First-principles data

With HSEsol, we obtain for monoclinic LiBa24Sb6I29 (space group C2/m) a calculated band gap of 0.9 eV. Calculations on monoclinic ZnAl2SnN4 (space group Pc) with r²SCAN yield a calculated band gap of 2.4 eV. Calculations on orthorhombic Ba5Ta6O18 (space group Pmmm) with r²SCAN yield a calculated band gap of 0.0 eV. Calculations on GdTaO4 (space group C2/c) with HSE yield a calculated band gap of 5.8 eV. Calculations on cubic K8OSe3 (space group Pm-3m) with HSE yield a calculated band gap of 2.6 eV. Calculations on Pb3Se2S (space group Cmcm) with HSE06 with spin-orbit coupling yield a calculated band gap of 1.0 eV. With HSE, we obtain for monoclinic Dy5Os2O12 (space group C2/m) (remark: 4f levels left out) a calculated band gap of 1.4 eV. Calculations on orthorhombic CdAl2Te4 (space group Pmn21) with HSE yield a calculated band gap of 2.1 eV. In the lab, ZnSnAs2 (I-42d) shows a band gap of 0.7 eV (polycrystal, thermal gap from Arrhenius slope of high-temperature conductivity). Calculations on chalcopyrite ZnSnAs2 with HSE yield a calculated band gap of 0.7 eV. With HSE, we obtain for tetragonal In3GaSe4S2 (space group I41/amd) a calculated band gap of 1.4 eV. Calculations on orthorhombic SrCa2ONF (space group Pnma) with HSE yield a calculated band gap of 1.8 eV. With HSE, we obtain for tetragonal Hf3SiO8 (space group I-42m) a calculated band gap of 6.3 eV.